First-principles data

TASK run on wurtzite-derived zinc silicon nitride finished: calculated Eg^dir − Eg (TASK) = 0.27 eV
r2SCAN run on Na2Lu4Si8PN17 [P1] finished: mean atomic volume = 11.8 Å3/atom
r²SCAN+U run on ordered RbFeSn0.5Si2.5O8 [P1] finished: ΔHf = -2.58 eV per atom
r2SCAN run on Ti5S8 [C2/m], (110) facet, slab: large finished: Cl adsorption energy (r2SCAN) = -0.93 eV, OH adsorption energy (r2SCAN) = -0.63 eV, E_ads(Cl) − E_ads(OH) (r²SCAN) = -0.30 eV
r2SCAN run on cubic double perovskite Sr2AlSbO6 finished: calculated Eg (direct) = 3.14 eV
r2SCAN run on RaCu2ThS4 [C2/m], (001) facet finished: ionisation energy = 2.33 eV
r2SCAN run on BaSrSiO4 [P212121] finished: mean atomic volume = 14.8 Å3/atom
TASK run on MgTa2O4 [Pnnm] finished: calculated Eg^dir − Eg (TASK) = 0.01 eV
r2SCAN run on IrPt3Sb4 [P-3m1], (10-13) surface finished: specific surface energy = 0.77 J m⁻²
r²SCAN+U run on zinc-blende cobalt(II) oxide finished: mean atomic volume = 11.9 Å3/atom; vs observed: CoO (Fm-3m): volume = 9.65 Å³/atom (diffraction)
PBEsol run on bismuth indate [R3c] finished: compression modulus = 102 GPa
RPBE run on Pd4B [P4122], (101) facet finished: energy of oxygen adsorption with the revised Perdew–Burke–Ernzerhof (RPBE) functional = 1.58 eV, CO adsorption energy (RPBE) = -1.29 eV, RPBE adsorption energy difference ΔE_O − ΔE_CO = 2.86 eV
r2SCAN run on LaZrTaO6 [Pna21] finished: mean atomic volume = 13.5 Å3/atom
r2SCAN run on Ir2Si [P4/nmm], (001) facet finished: specific surface energy = 1.74 J m⁻²
r2SCAN run on FePd2 [P63/mmc] finished: compression modulus = 178 GPa
r2SCAN run on BaHf12C3N12 [C2/m] finished: ρ = 10.39 g/cm^3, E_compound − E_competing phases = 3 meV atom⁻¹, cohesive energy of the solid = 7.36 eV per atom, electronic density of states at the Fermi level N(EF) = 0.09 per eV per atom
r2SCAN run on HfNb11N20 [Pm], interstitial H (remark: in a cell of 32 atoms) finished: H binding energy (one added atom) = 1.55 eV, V(host + one H atom) − V(host) = 1.5 Å^3
HSE06 run on Sr3Ga2O6 [I4/mmm] finished: mean atomic volume = 13.6 Å3/atom
r2SCAN run on LiAc2AgO4 [P4/mmm] finished: ΔHf = -2.60 eV per atom
r²SCAN with the RPA's correction run on MnV2S3 [Immm], neutral Mn monovacancy (v_Mn) finished: RPA-corrected E_f(V_Mn) = 0.89 eV
r2SCAN run on ordered Sn0.5Si0.5O2 [I41/amd] finished: compression modulus = 225 GPa
r²SCAN+rVV10 run on Mg25SnSe27 [Cm], interstitial Li finished: V(host + one Li atom) − V(host) = 15.6 Å^3, change in total magnetic moment of the cell on adding one Li atom = 0.95 μB
PBEsol run on TiNbMo [P3m1], (0001) surface finished: specific surface energy = 2.51 J m⁻²
r2SCAN run on BiCuS [Pnma] finished: ΔHf = -0.17 eV per atom
r2SCAN run on Hf10Ga3PbSnC6 [P3m1] finished: modulus of rigidity (G) = 101 GPa, elastic modulus = 243 GPa
r2SCAN run on ZnTa3Te6 [P6322] finished: mean atomic volume = 25.7 Å3/atom
r²SCAN+rVV10 run on neodymium oxybromide [P4/nmm], face: (0 0 1) finished: proportion of the equilibrium crystal habit covered by {001} faces = 66 %
r2SCAN run on Mn4ZnC2 [Pnma], (001) surface finished: specific surface energy = 1.49 J m⁻²
r2SCAN run on YScC [R3] finished: calculated band gap = 0.00 eV
r²SCAN+rVV10 run on lithium antimonate [Pnna], (011) facet finished: specific surface energy = 1.30 J m⁻²
HSE06 run on Ti4GeO10 [I41/a] finished: calculated Eg (direct) = 4.45 eV
r²SCAN+U run on Li4Be3V3O12Cl [P-43n] finished: modulus of rigidity (G) = 34 GPa, elastic modulus = 86 GPa